Computed values

Q: What does r2SCAN meta-GGA give for a two-dimensional crystal of W<sub>2</sub>MoTe<sub>3</sub>Se<sub>3</sub> (remark: doubtful)?
A: The ionization energy is 5.2 eV.

Task: estimate the r2SCAN meta-GGA result for the (110) surface of zinc-blende ZnSe in F-43m (6.0 Å film).
Answer: ionization energy 5.9 eV
In the lab, the (110) surface of ZnSe (F-43m) shows an ionisation energy of 6.82 eV ((110) face).

Q: What does PBEsol+D3 give for the (100) surface of HgMg2SeTe2 in Imm2 (6.7 Å film)?
A: The ionization energy is 5.4 eV.

Task: estimate the GGA-PBE result for a slab model of the (010) surface of ScIn<sub>2</sub>AlN<sub>4</sub> (about 8 Å thick, orientation given in the ordered crystal's axes, with phosphorus in place of the outermost nitrogen).
Answer: ionization energy 5.6 eV

Task: estimate the PBE+D4 result for a two-dimensional crystal of BiGaCS in R3m (layer count 2) (remark: doubtful).
Answer: ionization energy 6.2 eV

Task: estimate the GGA-PBEsol result for the (11-20) Bi2Te3-type In<sub>2</sub>Te<sub>3</sub> surface in R-3m (film thickness 4.3 Å).
Answer: ionization energy 5.3 eV

Q: What does vdW-DF give for the (11-20) GaAlN<sub>2</sub> surface in P3m1 (film thickness 6.3 Å)?
A: The ionization energy is 5.9 eV.

Q: What does HSE06@PBE give for the (001) Si surface (H-terminated 21.7 Å slab)?
A: The ionization energy is 5.1 eV.

Q: What does GGA-PBEsol give for the (11-20) surface plane of Co2 Hf1 Sb2 Ti1 in No. 160 (8.4 Å thin film)?
A: The ionization energy is 4.3 eV.

Q: What does r2SCAN meta-GGA give for a two-dimensional crystal of WMoTe<sub>4</sub> in Cm (1L)?
A: The ionization energy is 4.9 eV.

Task: estimate the r2SCAN+D3(BJ) result for a two-dimensional crystal of monoclinic InSe in C2/m (1L).
Answer: ionization energy 5.7 eV

Task: estimate the HSE06@PBE result for a two-dimensional crystal of BN in P-6m2 (layer count 2) (remark: doubtful).
Answer: ionization energy 6.7 eV

Task: estimate the DFT-LDA result for the (0001) ilmenite MgSnO<sub>3</sub> surface (film thickness 13.9 Å).
Answer: ionization energy 6.3 eV

Q: What does LAK give for a sheet of InTe in R3m (2 layers) (remark: doubtful)?
A: The ionization energy is 5.2 eV.

Task: estimate the GGA-PBE result for the (0001) trigonal YOF surface (film thickness 12.5 Å).
Answer: ionization energy 6.1 eV

Q: What does HSE06@PBE give for the (010) Ga<sub>2</sub>Al<sub>2</sub>P<sub>3</sub>As surface in Cm (film thickness 3.9 Å)?
A: The ionization energy is 6.3 eV.

Q: What does GGA-PBEsol give for the (11-20) SnGeSTe surface in R3m (film thickness 6.2 Å)?
A: The ionization energy is 4.5 eV.

Task: estimate the PBE+D3(BJ) result for a two-dimensional crystal of BiSbSTe<sub>2</sub> in R3m (layer count 2) (remark: doubtful).
Answer: ionization energy 4.4 eV

Q: What does WC give for a two-dimensional crystal of Hf<sub>2</sub>ZrSe<sub>6</sub>?
A: The ionization energy is 5.7 eV.

Q: What does GGA-PBE give for the (10-10) wurtzite MgTe surface in P6<sub>3</sub>mc (film thickness 4.0 Å)?
A: The ionization energy is 5.7 eV.

Task: estimate the revPBE+D3 result for the (11-20) Ga<sub>2</sub>InAsSb<sub>2</sub> surface in P3m1 (film thickness 4.3 Å).
Answer: ionization energy 4.7 eV

Q: What does GGA-PBE give for the (10-10) surface of InGa5P3As3 in P31m (18.1 Å film)?
A: The ionization energy is 4.9 eV.

Q: What does r2SCAN+D3(BJ) give for the (10-10) surface of 4H-Ge in P63/mmc (3.5 Å film, hydrogen-capped)?
A: The ionization energy is 5.0 eV.

Q: What does revPBE+D3(BJ) give for the (110) surface of rock-salt RbH in Fm-3m (12.6 Å film)?
A: The ionization energy is 2.7 eV.

Task: estimate the GGA-PBE result for the (010) Ge<sub>2</sub>N<sub>2</sub>O surface in Cmc2<sub>1</sub> (film thickness 11.6 Å).
Answer: ionization energy 6.6 eV

Task: estimate the GGA-PBEsol result for the (010) B<sub>4</sub>N<sub>3</sub>P surface in Cm (film thickness 5.4 Å).
Answer: ionization energy 5.7 eV

Task: estimate the HSE06@PBE result for the (11-20) surface of Tl3AsSe3 in R3m (14.7 Å film).
Answer: ionization energy 5.0 eV

Task: estimate the GGA-PBE result for a two-dimensional crystal of W<sub>3</sub>SeS<sub>5</sub> (remark: doubtful).
Answer: ionization energy 5.3 eV

Q: What does DFT-LDA give for the (010) Bi<sub>4</sub>AsTe<sub>4</sub>I surface in C2/m (film thickness 6.5 Å)?
A: The ionization energy is 5.1 eV.

Task: estimate the GGA-PBE result for a (101) film of ZnGa2S4 (about 9 Å thick (on the ordered crystal's own axes), with Te for the outermost S).
Answer: ionization energy 5.3 eV

Q: What does GGA-PBEsol give for the (11-20) surface of CuPt-ordered GaInAs2 in R3m (8.3 Å film)?
A: The ionization energy is 5.0 eV.

Q: What does GGA-PBEsol give for the (10-10) Ga<sub>3</sub>PAs<sub>2</sub> surface in P6<sub>3</sub>mc (film thickness 6.8 Å)?
A: The ionization energy is 5.0 eV.